rhombohedral Ag3 Na3 Sb2 (R-3m) | PBEsol (remark: doubtful: the gap is so narrow that the bands may be crossed or inverted) | computed lowest direct band-gap energy E_dir 0.461 eV
monoclinic Cd3 O8 Pb5 (Cm), in the Sr3Pb5O8 lattice | GW (G₀W₀@r2SCAN) | computed lowest direct band-gap energy E_dir 2.504 eV
tetragonal Bi2 S1 Sr4 (I4/mmm) | PBEsol | computed lowest direct band-gap energy E_dir 0.337 eV
monoclinic Cu6 O7 Si2 (P2/c) | GW (G₀W₀@r2SCAN) | computed lowest direct band-gap energy E_dir 1.397 eV
LaSF (P4/nmm) | M08-HX | computed lowest direct band-gap energy E_dir 4.336 eV | optical transition energy (median) 9.641 eV [experiment: optical gap 2.8 eV (at an unstated temperature)]
hexagonal Cl2 I1 Na1 (P63/mmc) | HSE12 | computed lowest direct band-gap energy E_dir 3.015 eV | harmonic average of the effective mass of holes over crystal directions 1.328 mₑ
monoclinic Rb4 S1 Se4 Te1 (Cm) | DD-RSH-CAM | computed lowest direct band-gap energy E_dir 2.339 eV
tetragonal Al4 In1 P1 Sb4 (I-4) | evGW0@r2SCAN | computed lowest direct band-gap energy E_dir 2.106 eV
vacancy-ordered double perovskite Rb2SeBr6, +1.2% [111] uniaxial strain | HSE06 | computed lowest direct band-gap energy E_dir 2.912 eV | harmonic average of the effective mass of holes over crystal directions 1.885 mₑ | strain energy per atom 0.148 meV per atom | uniaxial tensile stress (negative in compression) 0.163 GPa
rhombohedral As2 S2 Se1 (R3m), in the Sb2S2Se lattice | HSE06+D3(BJ) | computed lowest direct band-gap energy E_dir 1.123 eV | harmonic average of the effective mass of holes over crystal directions 0.800 mₑ
Ag2ZnSnSTe3 (Cm), +1% biaxial strain in the (001) plane | PBE0 | computed lowest direct band-gap energy E_dir 1.050 eV
YCuSnS3 (P21/m), +1.5% biaxial strain in the (001) plane | HSE06 | computed lowest direct band-gap energy E_dir 2.323 eV | strain energy per atom 2.440 meV per atom | average in-plane normal stress (+ tensile, − compressive) 1.154 GPa
monoclinic C6H2F4 (P21/c) | rVV10 | computed lowest direct band-gap energy E_dir 4.034 eV
NaFeAlH6 (P312), +0.75% biaxial strain in the (0001) plane | B3LYP | computed lowest direct band-gap energy E_dir 3.485 eV
trigonal Ba1 O6 Sb1 V1 (P312) | DD-RSH-CAM | computed lowest direct band-gap energy E_dir 4.462 eV | optical transition energy (median) 9.477 eV
hexagonal delafossite ScCuO2, [1-100], [11-20] shear strain component = +3.6% | r2SCAN | computed lowest direct band-gap energy E_dir 2.616 eV [experiment: unstrained ScCuO2 (3-layer polytype, R-3m): optical gap 3.88 eV (powder, UV-vis absorption spectra)]
monoclinic Ga1 Mg1 N3 Si1 (Cc), +2% biaxial (001) strain at constant perpendicular cell length | PBE0 | computed lowest direct band-gap energy E_dir 5.415 eV
triclinic C16H14IN3S2 (P1), at a pressure of 6 GPa | LDA | computed lowest direct band-gap energy E_dir 2.299 eV
HBr phase III, (001) plane strained biaxially by +2.4% | GW (G₀W₀@PBE) | computed lowest direct band-gap energy E_dir 7.268 eV
tetragonal Bi2 Hf2 Ni1 Ru1 (I-42d) | r2SCAN | computed lowest direct band-gap energy E_dir 0.742 eV
monoclinic O8 Pb1 Sb2 Sn1 (C2/m) | HSE06 | computed lowest direct band-gap energy E_dir 3.052 eV
monoclinic C22H8NiO6S12 (P21/c), at a pressure of 1.5 GPa | r2SCAN+D3(BJ) | computed lowest direct band-gap energy E_dir 0.626 eV
Cs2InCl5 (P4/mmm) | HSE06 | computed lowest direct band-gap energy E_dir 4.433 eV
Li2CdTe2 (P21/m), at 1.5 GPa | HSE06 | computed lowest direct band-gap energy E_dir 1.628 eV